[PBEsol] Magnéli phase W10O29: volume = 14 Å³/atom [measured: volume = 13.67 Å³/atom (diffraction)]